First-principles data

| crystal | symmetry | case | functional | remark | work function φ [eV] | experiment |
|---|---|---|---|---|---|---|
| ordered Hf₀.₅Zr₀.₅ (112̄0) surface | P6̄m2, #187 | slab thickness = 4.8 Å | PBE | - | 3.3 | - |
| GaRu₃ (100) surface | I4/mmm, #139 | slab thickness = 3.7 Å | LDA | - | 5.0 | - |
| niccolite (AsNi) | - | (112̄0) face, slab thickness = 7.2 Å | PBEsol | - | 5.0 | - |
| C40 Ge₂Ta (0001) surface | - | slab thickness = 9.1 Å | PBE | - | 4.4 | - |
| Bi₃Sr | - | slab model of the (111) surface, about 12 Å thick, with tin in place of the outermost bismuth | PW91 | - | 3.4 | - |
| Ga₃Ti (111) surface | Pm3̄m, #221 | slab thickness = 11.4 Å | LDA | - | 4.4 | - |
| MnP-type GePt (001) surface | Pnma, #62 | slab thickness = 9.1 Å | PBEsol | - | 4.7 | - |
| C₃Ta₂V (101̄0) surface | P3̄m1, #164 | slab thickness = 10.8 Å | revPBE | - | 3.8 | - |
| Mo₂Nb₂W (001) surface | C2/m, #12 | slab thickness = 8.2 Å | PBEsol | - | 3.9 | - |
| B₂CNi₂Y (100) surface | I4/mmm, #139 | slab thickness = 3.5 Å | LDA | - | 4.5 | - |
| BiPPd₂Sr (110) surface | I4mm, #107 | slab thickness = 4.4 Å | r2SCAN | - | 3.7 | - |
| ZrN | P63/mmc | (10-10) surface, 8.3 Å film | PBEsol | - | 4.0 | ZrN (Fm-3m): work function 3.9 eV |
| Ge₅NbSiW₂ (010) surface | Cm, #8 | slab thickness = 9.3 Å | PBEsol | - | 4.3 | - |
| Ge₂NiTi (100) surface | Pmn2₁, #31 | slab thickness = 9.8 Å | r2SCAN | - | 4.4 | - |
| Mo (110) surface | Im3̄m, #229 | slab thickness = 11.1 Å | LDA | - | 4.8 | work function 4.95 eV ((110) face) |
| Si5C | P3m1 | (11-20) surface, 5.4 Å film | PW91 | - | 4.9 | - |
| BiRb₃ (0001) surface | P6₃/mmc, #194 | slab thickness = 17.4 Å | optB86b-vdW | doubtful | 2.4 | - |
| 3R-CaSi₂ (101̄1) surface | R3̄m, #166 | slab thickness = 19.4 Å | r2SCAN | - | 3.9 | - |
| B₂FeNi (010) surface | Amm2, #38 | slab thickness = 7.1 Å | PBEsol | - | 4.8 | - |
| CrNbO₄ (100) surface | I4̄m2, #119 | slab thickness = 5.8 Å | PBEsol | - | 4.4 | - |
| InNi₂Sb (010) surface | Pmn2₁, #31 | slab thickness = 6.1 Å | vdW-DF | - | 3.9 | - |
| PtPdGeSi | Pmn21 | (100) surface, 5.4 Å film | PBEsol | - | 4.7 | - |
| NiPtSi₂ (100) surface | Pmn2₁, #31 | slab thickness = 5.2 Å | PBEsol | - | 4.8 | - |
| BFe (001) surface | Pnma, #62 | slab thickness = 5.9 Å | PBE | - | 4.7 | BFe (Pnma): work function 3.6 eV |